WMo3S5Se3 (Pm)
functional: GFN1-xTB (tight binding)
remark: doubtful: it relaxed to a cell whose proportions differ from the given one's by over 8%
volume: 18.3 Å³ per atom

4H-cadmium(II) iodide (P63mc, No. 186), free-standing 2D crystal, number of layers: 1
functional: LDA
electron affinity: 4.01 eV

Bi2Sb2S3TeSe2 (Cm)
functional: PET-OMAD-S+D3(BJ) (machine-learned potential)
volume: 24.6 Å³ per atom

silicon-I(110) surface, slab thickness 9.6 Å, H-passivated
functional: GGA-PBEsol
surface energy relative to the bulk and H2 molecules: 0.183 J/m²

Na4Zn2SnGeO8 (P-1, No. 2)
functional: MACE-MPA-0+D3(BJ) (machine-learned potential)
bulk modulus: 110 GPa

ordered Ta0.25Nb0.75S2 (Cmmm, No. 65)
functional: PET-MAD-S 1.6 (machine-learned potential)
volume: 20.3 Å³ per atom

γ-InSe (R3m), sheet, 1 layer
functional: SevenNet-l3i5 (machine-learned potential)
remark: doubtful: it includes the strain energy of another functional's geometry
formation energy: -0.53 eV per atom

ordered Hf0.25Ti0.75O2 (Immm, No. 71)
functional: GGA-PBEsol
theoretical widest gap near the Fermi level: 2.014 eV
theoretical gap between filled and empty levels: 2.014 eV

cesium monoxide (Cs2O) (R-3m, No. 166), (11-20) surface plane, film 10.6 angstroms in thickness
functional: HSE06@PBE
theoretical band gap: 1.81 eV
experimental value: bulk Cs2O (R-3m): band gap = 1.65 eV (powder, 4.2 K, optical absorption)

Sn2SiGeO8 (Pmmm, No. 47)
functional: SevenNet-0 (machine-learned potential)
shear modulus (Hill average): 101.6 GPa
Young's modulus (Hill average): 261.6 GPa
highest zone-centre vibration of the computed cell: 843.4 cm⁻¹
Poisson's ratio (Hill average): 0.287
longitudinal speed of sound in a polycrystal: 7.558 km/s
transverse speed of sound in a polycrystal: 4.128 km/s

Na2ZnHfO4 (C2/m, No. 12)
functional: r²SCAN
volume: 11.5 Å³ per atom

LaZn3O4 (P-43m, No. 215)
functional: MACE-MPA-0 (machine-learned potential)
transverse speed of sound in a polycrystal: 1.784 km/s
elastic Debye temperature: 245.1 K